DFT results

Formula	Space group	System	experiment	Theory	Calculated band gap [eV]
RbLuS2	R-3m	on the lattice of RbLaS2	RbLuS2 (R-3m): optical gap 4.0 eV (at room temperature, from photoluminescence excitation spectra, on an Eu-doped single crystal)	LDA	2.39
GeSi3	P3m1	-1.5% uniaxial strain along [0001], other dimensions held	-	PBE	0.42